Simulation summary

B3PAsSb in P3m1 (at 2 GPa) was studied in PET-MAD-S 1.6 (machine-learned potential) (remark: without LO-TO splitting), where its maximum zone-center phonon frequency (no LO-TO splitting) equals 803 cm^-1.

trigonal Pb<sub>2</sub>Hg<sub>4</sub>STe<sub>5</sub> in P3m1 (keeping the Cd<sub>2</sub>Hg<sub>4</sub>STe<sub>5</sub> lattice) was studied in PBEsol (remark: without LO-TO splitting), where its maximum zone-center phonon frequency (no LO-TO splitting) equals 190 cm^-1.

trigonal BaIrRhO<sub>6</sub> in P312 (-1% uniaxial deformation along [0001]) was studied in HSE06 (remark: without LO-TO splitting), where its maximum zone-center phonon frequency (no LO-TO splitting) equals 728 cm^-1.

tetragonal HfTa<sub>2</sub>WO<sub>10</sub> in P4mm (+1.8% shear deformation between [110] and [001]) was studied in HSE06 (remark: without LO-TO splitting), where its maximum zone-center phonon frequency (no LO-TO splitting) equals 1048 cm^-1.

tetragonal BeGaAlSe<sub>4</sub> in I-4 (biaxially strained by +1.6% in the (001) plane) was studied in PBEsol (remark: without LO-TO splitting), where its maximum zone-center phonon frequency (no LO-TO splitting) equals 492 cm^-1.

BaSrHf2O6 in Imm2 was studied in HISS (remark: without LO-TO splitting), where its maximum zone-center phonon frequency (no LO-TO splitting) equals 845 cm^-1.

monoclinic YLu<sub>2</sub>F<sub>3</sub>Br<sub>6</sub> in C2/m (+1% uniaxial deformation along [001]) was studied in PET-OMAD-S+D3(BJ) (machine-learned potential) (remark: without LO-TO splitting), where its maximum zone-center phonon frequency (no LO-TO splitting) equals 480 cm^-1.

Within PBEsol, ZrZnAg2 in I-4m2 (remark: without LO-TO splitting) is found to have a maximum zone-center phonon frequency (no LO-TO splitting) of 200 cm^-1.

Within EAM (force field), tetragonal FeNi<sub>3</sub>Al<sub>4</sub> in P4/mmm (biaxially strained by -2.4% in the (100) plane) (remark: doubtful: this method may have relaxed the cell to another structure than the given one; without LO-TO splitting) is found to have a maximum zone-center phonon frequency (no LO-TO splitting) of 274 cm^-1.

Within PET-OMAD-S (machine-learned potential), tetragonal Zn<sub>2</sub>AlPN<sub>4</sub> in I-4 (remark: without LO-TO splitting) is found to have a maximum zone-center phonon frequency (no LO-TO splitting) of 871 cm^-1.

Within PBEsol, orthorhombic germanium ditelluride (GeTe<sub>2</sub>) in Fdd2 (biaxially strained by -1.5% in the (001) plane) (remark: without LO-TO splitting) is found to have a maximum zone-center phonon frequency (no LO-TO splitting) of 254 cm^-1.

triclinic NaGe<sub>2</sub>H<sub>3</sub>O<sub>5</sub> in P1 was studied in PBEsol (remark: without LO-TO splitting), where its maximum zone-center phonon frequency (no LO-TO splitting) equals 3552 cm^-1.

Within HSE06, Nb4CN in P-3m1 (remark: without LO-TO splitting) is found to have a maximum zone-center phonon frequency (no LO-TO splitting) of 646 cm^-1.

Within r2SCAN, tetragonal RuPtCoNi<sub>5</sub> in P4/mmm (remark: without LO-TO splitting) is found to have a maximum zone-center phonon frequency (no LO-TO splitting) of 255 cm^-1.

Within PBEsol, MgPdZn2 in P4/mmm (remark: without LO-TO splitting) is found to have a maximum zone-center phonon frequency (no LO-TO splitting) of 293 cm^-1.

YCuSnSe2S in Cc (+1.2% biaxial strain in the (100) plane) was studied in PBEsol (remark: without LO-TO splitting), where its maximum zone-center phonon frequency (no LO-TO splitting) equals 264 cm^-1.

Within PBEsol, CsCl-type CsI in Pm-3m (remark: without LO-TO splitting) is found to have a maximum zone-center phonon frequency (no LO-TO splitting) of 59 cm^-1. Experiment gives it a highest zone-centre phonon of 63.71 cm⁻¹ (measured phonon dispersion).

Within PBEsol, tetragonal NiCu<sub>4</sub> in I4/m (biaxially strained by +2.4% in the (001) plane) (remark: without LO-TO splitting) is found to have a maximum zone-center phonon frequency (no LO-TO splitting) of 241 cm^-1.

trigonal Mg<sub>3</sub>CdZn<sub>2</sub>O<sub>6</sub> in P3m1 was studied in PBEsol (remark: without LO-TO splitting), where its maximum zone-center phonon frequency (no LO-TO splitting) equals 625 cm^-1.

cubic HfIrPdIn in F-43m was studied in PBEsol (remark: without LO-TO splitting), where its maximum zone-center phonon frequency (no LO-TO splitting) equals 162 cm^-1.

tetragonal Hg<sub>2</sub>ZnSeTe<sub>2</sub> in I-4m2 was studied in r2SCAN (remark: without LO-TO splitting), where its maximum zone-center phonon frequency (no LO-TO splitting) equals 178 cm^-1.

Within rVV10, rhombohedral bismuth triselenide in R-3m (+1.2% uniaxial deformation along [11-20]) (remark: without LO-TO splitting) is found to have a maximum zone-center phonon frequency (no LO-TO splitting) of 168 cm^-1. When unstrained Bi2Se3 (rhombohedral tetradymite, R-3m) is measured, the highest zone-centre phonon is 178.2 cm⁻¹ (single crystal, 10 K, Raman scattering).

Within PET-MAD-S 1.6 (machine-learned potential), LuPd in Cmcm (remark: without LO-TO splitting) is found to have a maximum zone-center phonon frequency (no LO-TO splitting) of 156 cm^-1.

Within SevenNet-0 (machine-learned potential), tetragonal Na<sub>4</sub>H<sub>3</sub>F in I4/mmm (remark: without LO-TO splitting) is found to have a maximum zone-center phonon frequency (no LO-TO splitting) of 757 cm^-1.